## InVO4 (space group Cmcm), +2.25% shear strain between [010] and [001]
PET-OMat-S (machine-learned potential) results
remark: without LO-TO splitting
highest phonon wavenumber at q = 0 (without LO–TO splitting): 896 cm^-1
measured: unstrained InVO4 (Cmcm): highest zone-centre phonon 918 cm⁻¹ (Raman)

## Co1 Ni1 Zr2 (space group No. 11)
EAM (force field) results
remark: doubtful: it relaxed to a cell whose proportions differ from the given one's by over 8%; without LO-TO splitting
highest phonon wavenumber at q = 0 (without LO–TO splitting): 277 cm^-1

## L10 AuCu, under uniaxial strain of +2% in the [110] direction, other dimensions fixed
rVV10+SOC results
remark: without LO-TO splitting
highest phonon wavenumber at q = 0 (without LO–TO splitting): 177 cm^-1

## V2ZnPd5 (space group I4/mmm)
r2SCAN results
remark: without LO-TO splitting
highest phonon wavenumber at q = 0 (without LO–TO splitting): 242 cm^-1

## Sc2 Te3 (space group No. 15)
PET-OMAD-S (machine-learned potential) results
remark: without LO-TO splitting
highest phonon wavenumber at q = 0 (without LO–TO splitting): 250 cm^-1

## Al6Si5 (space group R-3c), -1.6% biaxial strain in the (0001) plane
PBEsol results
remark: without LO-TO splitting
highest phonon wavenumber at q = 0 (without LO–TO splitting): 447 cm^-1

## C1 Ge4 (space group No. 160), biaxially strained by +3% in the (0001) plane
PBEsol results
remark: without LO-TO splitting
highest phonon wavenumber at q = 0 (without LO–TO splitting): 628 cm^-1

## As1 Bi1 Ga2 (space group No. 160)
r2SCAN results
remark: without LO-TO splitting
highest phonon wavenumber at q = 0 (without LO–TO splitting): 243 cm^-1